Simulation summary

We ran MACE-MPA-0 (machine-learned potential) on Pd3CoSe2Te2 (P3m1) (+2.4% biaxial strain in the (0001) plane) and found that its cell volume per atom is 20.1 Å3/atom.
When pyrite-type PtSb2 (Pa-3) is calculated with DFT-LDA, the DOS near E_F (about ±0.4 eV) is 0.167 states/eV per atom.
When SnGe4 (I-4m2) is calculated with SevenNet-l3i5 (machine-learned potential) (remark: without LO-TO splitting), the highest phonon wavenumber at q = 0 (without LO–TO splitting) is 221 cm-1.
When thorium antimonide (Th5Sb3) (P6_3/mcm) (under 8 GPa) is calculated with r2SCAN meta-GGA, the DOS near E_F (about ±0.4 eV) is 0.971 states/eV per atom.
When Al3As2Sb (I-4m2) is calculated with DFT-LDA, the bulk modulus is 67 GPa.
When rutile GeO2 (P42/mnm) is calculated with PET-OMat-S (machine-learned potential), the cell volume per atom is 9.8 Å3/atom. When it is measured, the volume is 9.26 Å³/atom (diffraction).
When AlB5P6 (P-6m2) is calculated with PET-OMAD-S+D3(BJ) (machine-learned potential) (remark: without LO-TO splitting), the highest phonon wavenumber at q = 0 (without LO–TO splitting) is 961 cm-1.
We ran PBE+U on europium platinum carbide (Eu3Pt7C2) (R-3m) and found that its largest single-site spin moment (m_max) is 6.740 μB.
We ran PET-MAD-S 1.6 (machine-learned potential) on Ga4P3F3 (C2) and found that its frequency of the lowest Γ-point optical mode (negative values denote imaginary frequencies) is 70.44 cm-1.
We ran PBE+D3(BJ) on Zr2S3Se (P3m1) and found that its bulk modulus is 42 GPa.
We ran DFT (PBE) on MgHg3Ge2Se8 (C2) (+1.6% (001) biaxial strain) and found that its unit cell dimension a is 8.360 angstrom, its lattice constant b is 11.73 angstrom, its length of lattice vector c is 8.180 angstrom, its mass density is 5.811 g cm⁻³, its avg. NN distance r_NN is 2.497 angstrom and its minimum distance from Mg to its nearest neighbors is 2.632 angstrom.
We ran LAK on Hf2Co12P7 (P-6) (spins ferromagnetic) and found that its DOS near E_F (about ±0.4 eV) is 0.358 states/eV per atom, its spin polarization near the Fermi level is 17.61 % and its largest single-site spin moment (m_max) is 1.529 μB.